DFT results

In2SnS5 in P1, #1 by HSE => lattice constant a 6.381 Å, lattice constant b 6.529 Å, lattice constant c 6.849 Å, density 3.458 g/cm³, mean distance to the nearest neighbour 2.391 Å
Pt2Ni3Al5 in P2/m, -1.2% uniaxial strain along [001] by r²SCAN => lattice constant a 6.512 Å, lattice constant b 3.025 Å, lattice constant c 6.491 Å, density 9.105 g/cm³, mean distance to the nearest neighbour 2.515 Å, shortest distance from Pt to its first shell of neighbours 2.584 Å
Ag2Cu2Al in Imm2, #44, -2% [100] uniaxial strain by r²SCAN => lattice constant a 2.829 Å, lattice constant b 3.585 Å, lattice constant c 14.18 Å, density 8.538 g/cm³, mean distance to the nearest neighbour 2.654 Å, shortest distance from Al to its first shell of neighbours 2.598 Å
Cr2Se2ClI in Pmm2, #25 by rev-vdW-DF2 => lattice constant a 3.643 Å, lattice constant b 4.999 Å, lattice constant c 7.951 Å, density 4.866 g/cm³, mean distance to the nearest neighbour 2.503 Å
NiCuAl2 in P4/mmm, #123, +1% equibiaxial strain in (001) by r²SCAN => lattice constant a 2.931 Å, lattice constant c 5.751 Å, density 5.921 g/cm³, mean distance to the nearest neighbour 2.505 Å, shortest distance from Al to its first shell of neighbours 2.487 Å, longest distance from Al to its first shell of neighbours 3.002 Å
CrPt5P in P4/mmm, spins ferromagnetic by GGA-PBEsol => lattice constant a 3.894 Å, lattice constant c 6.841 Å, density 16.94 g/cm³, mean distance to the nearest neighbour 2.520 Å
In4PbGe3Te4 in Pm, +0.75% biaxial strain in the (001) plane by r²SCAN+D3(BJ) => lattice constant a 7.497 Å, lattice constant b 4.323 Å, lattice constant c 12.51 Å, density 5.828 g/cm³, mean distance to the nearest neighbour 2.692 Å, shortest distance from Ge to its first shell of neighbours 2.483 Å
VSi2C3 in Cmc21, #36, Cmc21-type order, 44% pairs of dissimilar atoms by r²SCAN => lattice constant a 3.115 Å, lattice constant b 16.64 Å, lattice constant c 5.019 Å, density 3.655 g/cm³, mean distance to the nearest neighbour 1.896 Å
Al7P2As3Bi2 in R3m, +0.8% biaxial strain in the (0001) plane by r²SCAN => lattice constant a 4.129 Å, lattice constant c 70.45 Å, density 4.279 g/cm³, mean distance to the nearest neighbour 2.475 Å, shortest distance from P to its first shell of neighbours 2.368 Å, longest distance from P to its first shell of neighbours 2.479 Å
NbRuFeIn in F-43m, #216 by r²SCAN => lattice constant a 6.231 Å, density 10.01 g/cm³, mean distance to the nearest neighbour 2.698 Å, shortest distance from In to its first shell of neighbours 2.698 Å, longest distance from In to its first shell of neighbours 2.698 Å
zincite (ZnO) by HSE => lattice constant a 3.258 Å, lattice constant c 5.236 Å, density 5.614 g/cm³, mean distance to the nearest neighbour 1.983 Å, shortest distance from O to its first shell of neighbours 1.983 Å, longest distance from O to its first shell of neighbours 1.992 Å; vs observed: a = 3.252, c = 5.203 Å, density 5606 kg/m³ (hexagonal, 293 K)
C4H5IN2O in P-1, #2, at 4 GPa by r²SCAN+D3(BJ) => lattice constant a 6.231 Å, lattice constant b 7.038 Å, lattice constant c 6.759 Å, density 2.917 g/cm³, mean distance to the nearest neighbour 1.239 Å, shortest distance from I to its first shell of neighbours 2.038 Å; vs observed: C4H5IN2O (P-1): a = 6.526, b = 7.349, c = 7.64 Å (single crystal, 293 K, single-crystal diffraction, on the paper's own axes)
MnCu4In in F-43m, spins parallel by GGA-PBEsol => lattice constant a 6.858 Å, density 8.731 g/cm³, mean distance to the nearest neighbour 2.559 Å
Li2SrPH in Cmcm by r²SCAN => lattice constant a 4.119 Å, lattice constant b 10.95 Å, lattice constant c 7.159 Å, density 2.744 g/cm³, mean distance to the nearest neighbour 2.218 Å
Y3Ga2SnGe in Cm, #8 by r²SCAN => lattice constant a 10.97 Å, lattice constant b 4.267 Å, lattice constant c 7.634 Å, density 6.052 g/cm³, mean distance to the nearest neighbour 2.744 Å, β of the conventional cell 113.4 °
HfZr2S2Te4 in Cm, #8 by r²SCAN+D3(BJ) => lattice constant a 20.10 Å, lattice constant b 3.878 Å, lattice constant c 6.585 Å, density 6.054 g/cm³, mean distance to the nearest neighbour 2.692 Å, β of the conventional cell 91.15 °